Simulation summary

americium monophosphide(001) surface [Fm3̄m], 8.4 Å film / PBEsol / calculated band-gap energy: 0.0 eV
ordered PdGe₀.₅Si₀.₅ [P2₁] / PBEsol / calculated band-gap energy: 0.0 eV
SrTiN₂(100) surface [P4/nmm], 5.8 Å film / HSE12+SOC / calculated band-gap energy: 2.7 eV [experiment: bulk SrTiN2 (P4/nmm): band gap 1.63 eV (polycrystal, optical absorption edge)]
germanium(IV) oxide [C2/m] / HSE06 / calculated band-gap energy: 4.3 eV [experiment: GeO2 (rutile, P42/mnm): band gap 4.68 eV (10 K, optical absorption)]
Pd₈Au [C2/m] / PBEsol / calculated band-gap energy: 0.0 eV
Pt4Zn3Ga [I4/mmm], (100) surface, 6.0 Å film / r2SCAN / calculated band-gap energy: 0.0 eV
strontium polonide [Fm3̄m] / mTASK / calculated band-gap energy: 3.3 eV
ordered Ta₀.₅Nb₀.₅Zn₃ [Pmm2] / r2SCAN+D3(BJ)-ATM+SOC / calculated band-gap energy: 0.0 eV
V₂MoMn, (110)-cut slab, about 8 Å thick, with Hf for the outermost Mn / HSE06 / calculated band-gap energy: 0.0 eV
VNiGe [Pnma], (001) surface, 3.5 Å film / OFR2 / calculated band-gap energy: 0.0 eV
SnSiS2Te2 [P21] / HSE06+D3(BJ) / calculated band-gap energy: 2.2 eV
Ca3Ag2Zn [P4/mmm], (101) surface, 6.9 Å film / r2SCAN+SOC / calculated band-gap energy: 0.0 eV
NbNi2Sn [Fm-3m], (110) surface, 8.7 Å film / r2SCAN / calculated band-gap energy: 0.0 eV [experiment: bulk NbNi2Sn (Heusler, Fm-3m): band gap 0 eV (a metal, no gap)]
Sr₂In₃(100) surface [Fdd2], 5.6 Å film / HSE06 / calculated band-gap energy: 0.0 eV
Sr₂PdAg, (110)-cut slab, about 13 Å thick, with Cu for the outermost Ag / r2SCAN / calculated band-gap energy: 0.0 eV
AgAuNi₆In₂ [Cm] / PBEsol / calculated band-gap energy: 0.0 eV
Ni₂MnFe [P4/mmm] / HSE06 / calculated band-gap energy: 0.0 eV
Mn₃Fe₂Co₂ [R3m] / HSE06 / calculated band-gap energy: 0.0 eV
CuZn₃Ga(010) surface [Cmcm], 5.7 Å film / HSE06 / calculated band-gap energy: 0.0 eV
SrIn₂Bi, (100)-cut slab, about 10 Å thick (on the ordered crystal's own axes), with Ga for the outermost In / HSE06 / calculated band-gap energy: 0.0 eV
NiB₄(112̄0) surface [R3̄m], 10.1 Å film / HSE12s / calculated band-gap energy: 0.0 eV
Sn4OF6 [P212121], (001) surface, 8.0 Å film / HISS+SOC / calculated band-gap energy: 5.0 eV
LaY3Au4Ge4 [C2/m] / PBEsol / calculated band-gap energy: 0.0 eV
Mn₃PtS₈ [R3̄m], 2D form, 2 layers / LDA / calculated band-gap energy: 0.0 eV
BaGaSnSb₃(010) surface [P2₁/m], 6.7 Å film / HSE06 / calculated band-gap energy: 0.0 eV
HfPt2S6 [R-3], sheet, 3 layers / r2SCAN+D3(BJ)-ATM / calculated band-gap energy: 1.6 eV
Pb₂RuBiO₆, (001)-cut slab, about 8 Å thick (on the ordered crystal's own axes) / LDA (remark: not the ground state) / calculated band-gap energy: 0.0 eV
InTeS₂ [R3̄m] / HSEsol / calculated band-gap energy: 0.0 eV
Zr₄RuRh(101) surface [P4/mmm], 6.2 Å film / r2SCAN+SOC / calculated band-gap energy: 0.0 eV
TaRuO4 [I41md] / HSE06 (remark: doubtful) / calculated band-gap energy: 1.5 eV
SnHg₃S₄ [I4̄2m] / HSE06 / calculated band-gap energy: 1.2 eV
Ni2Au3CuSn6 [P-31m] / HSE12 / calculated band-gap energy: 0.0 eV